Task: estimate the PET-OMAD-S (machine-learned potential) result for ordered CdS₀.₁₂₅Se₀.₁₂₅Te₀.₇₅ in Pmm2, No. 25 (+0.5% biaxial strain in the (100) plane).
Answer: strain energy 0.313 meV/atom and average in-plane normal stress (+ tensile, − compressive) 0.327 GPa

Task: estimate the r²SCAN result for spinel cobalt(II,III) sulfide.
Answer: average volume per atom 14 Å³/atom
When Co3S4 (Fd-3m) is measured, the volume is 14.91 Å³/atom (diffraction).

Q: What does rSCAN give for an ultrathin sheet of ordered W₀.₅Mo₀.₅Se₀.₅STe₀.₅ (+1.6% uniaxial strain along a shortest lattice vector, other dimensions held) (remark: doubtful)?
A: The electron affinity χ is 4.6 eV.

Q: What does GGA-PBEsol give for Ni₂Co₂RuSi₁₀ in I4mm, No. 107 (-2.25% biaxial strain in the (001) plane, other dimensions held)?
A: The mean density of states in a window of roughly ±0.4 eV centred on EF is 0.265 states/eV per atom, the strain energy is 16.84 meV/atom and the average in-plane normal stress (+ tensile, − compressive) is -9.568 GPa.